Simulation summary

We ran CAM-B3LYP on Hg3AsS4Cl (space group P63mc) (on the r2SCAN structure) and found that its calculated band gap is 4.99 eV. Measurements on it find an optical gap of 2.41 eV (taken as an indirect gap, at room temperature, from a Tauc plot of absorption, on a single crystal). We ran LAK on half-Heusler LaPdBi and found that its C33 is 108 GPa, its C44 is 27.9 GPa and its C66 is 27.9 GPa.